DFT results

Q: What does DFT (r2SCAN) give for HgMn₃S₂Te₂ (space group R3m, rhombohedral) (remark: doubtful: it includes the strain energy of another functional's geometry)?
A: The heat of formation is -0.62 eV/atom.

Q: What does DFT (r2SCAN) give for Ta₁₁Cr (space group Cmmm, orthorhombic) (+1.6% biaxial strain in the (100) plane, other dimensions held)?
A: The average distance from each atom to its closest neighbor is 2.816 Å, the shortest bond length from Cr to its first coordination sphere is 2.784 Å and the largest Cr–ligand distance in the first coordination shell is 2.805 Å.

Task: estimate the DFT-LDA result for La₂NiSb (space group Pnma, orthorhombic).
Answer: density of states within about 0.4 eV of the Fermi energy 0.815 states/eV per atom

In the lab, UPdIn (P-62m) shows an ordered moment of 1.5 μB (for U).
Task: estimate the DFT (PBEsol) result for UPdIn (space group P6̄2m, hexagonal).
Answer: density of states within about 0.2 eV of the Fermi energy 2.319 states/eV per atom, spin polarization around the Fermi energy 77.00 % and largest single-site spin moment (m_max) 2.028 Bohr magnetons

Task: estimate the DFT (PBEsol) result for Ti2CoCu (space group I4/mmm).
Answer: heat of formation -0.14 eV/atom

Task: estimate the sX-LDA result for Cr₂AlInSe₆ (space group Cm, monoclinic) (spins alternating (001) planes).
Answer: theoretical smallest valence-to-conduction band gap at the same k-point 1.302 eV and largest single-site spin moment (m_max) 3.662 Bohr magnetons

Q: What does DFT (PBEsol) give for Cd₂Hg₃S₄Se (space group Imm2, orthorhombic)?
A: The average volume per atom is 25.9 Å³ per atom.

Task: estimate the HSE12 result for Na₂BrI (space group R3̄m, rhombohedral).
Answer: theoretical Eg 4.67 eV

Q: What does HSE06+D3 give for Cl (space group I4̄3m, cubic)?
A: The electron effective mass is 1.11 m_e.

Task: estimate the DD-r2SCANH result for Ba₃Sc₄O₉ (space group R3̄, rhombohedral).
Answer: theoretical Eg 5.98 eV

Q: What does DFT (PBEsol) give for PtPdZnGa (space group P4mm, tetragonal)?
A: The Debye temperature from elastic constants is 283.9 K.

Task: estimate the DD-RSH-CAM result for Ca₂MnI₆ (space group R3̄, rhombohedral).
Answer: largest single-site spin moment (m_max) 4.677 Bohr magnetons

Q: What does HSE06+D3(BJ) give for HfSeHBr (space group R3m, rhombohedral)?
A: The theoretical Eg is 2.69 eV.

Task: estimate the DFT (PBEsol) result for Pb₂Sn₂HgS₅ (space group Cm, monoclinic) (Cm order with 50% unlike pairs).
Answer: average volume per atom 24.6 Å³ per atom

Q: What does r2SCAN+rVV10 give for PtSnSe₃ (space group P1, triclinic) (P1 order)?
A: The average volume per atom is 25.8 Å³ per atom.

Task: estimate the hybrid DFT (HSE06) result for WPd2Au (space group R-3m).
Answer: average volume per atom 15.7 Å³ per atom

Task: estimate the GFN1-xTB (tight binding) result for Sn₂SiGe₂ (space group R3m, rhombohedral) (-1.2% biaxial strain in the (0001) plane).
Answer: average volume per atom 26.9 Å³ per atom

Task: estimate the rMS-RPBEl result for Y₃Pd₂Al₇ (space group R3̄m, rhombohedral) (+1% uniaxial strain along [0001]).
Answer: density of states within about 0.4 eV of the Fermi energy 0.467 states/eV per atom, E(ε) − E(0) 0.825 meV per atom and tension-positive uniaxial stress 1.562 GPa

Q: What does DFT-LDA give for MnPd₃Ni₁₂ (space group P4/mmm, tetragonal)?
A: The density of states within about 0.4 eV of the Fermi energy is 1.514 states/eV per atom, the spin polarization around the Fermi energy is -43.96 % and the largest single-site spin moment (m_max) is 3.052 Bohr magnetons.

Task: estimate the BEEF-vdW result for PtAu3Pd3Al (space group C2/c).
Answer: density of states within about 0.4 eV of the Fermi energy 0.416 states/eV per atom

Q: What does DFT-LDA give for B2 HfIr (space group Pm3̄m, cubic)?
A: The density of states within about 0.2 eV of the Fermi energy is 0.863 states/eV per atom and the avg. Fermi velocity vF is 6.101 10⁵ m/s.

Task: estimate the HSEsol result for CrAs2Se6 (space group R3) (+1.6% biaxial strain in the (0001) plane).
Answer: theoretical Eg 0.00 eV

Task: estimate the DFT (PBEsol) result for HfRh (space group P4/mmm) (on the lattice of TaRh) (remark: doubtful).
Answer: B0 270 GPa

Q: What does PBEsol+D3 give for LaFCl2 (space group R3m) (+0.5% uniaxial strain along [1-100]) (remark: doubtful: it relaxed to a cell whose proportions differ from the given one's by over 8%)?
A: The average volume per atom is 22.0 Å³ per atom.

Task: estimate the r2SCAN+D3(BJ) result for LaAgGa (space group P6₃/mmc, hexagonal).
Answer: average volume per atom 23.6 Å³ per atom

Task: estimate the PBEsol+SOC result for Pt₇Ni (space group Fm3̄m, cubic) (-3% uniaxial strain along [111]).
Answer: theoretical Eg 0.00 eV

Q: What does DD-r2SCANH give for BaAl₄O₇ (space group C2/c, monoclinic)?
A: The theoretical Eg is 7.35 eV.

Q: What does BEEF-vdW give for ZnLuAlSe4 (space group I-4) (remark: without LO-TO splitting)?
A: The top zone-centre optical mode is 347 cm-1.

Task: estimate the DFT (r2SCAN) result for Cu8Ge (space group I4/mmm) (at 20 GPa).
Answer: average volume per atom 10.7 Å³ per atom

Task: estimate the DFT (PBEsol) result for NaScPb₂O₆ (space group R3, rhombohedral).
Answer: Hill-averaged shear modulus GH 49.78 GPa, polycrystalline Young's modulus (Hill) 129.9 GPa, stiffness matrix element C11 191.2 GPa, stiffness matrix element C12 94.74 GPa and stiffness matrix element C13 70.51 GPa

Task: estimate the optPBE-vdW result for Y4SeS3 (space group Cmmm).
Answer: theoretical Eg 0.00 eV

Q: What does r2SCANh give for MgHfN₂ (space group P3m1, trigonal) (-1% biaxial strain in the (11-20) plane)?
A: The theoretical smallest valence-to-conduction band gap at the same k-point is 4.415 eV.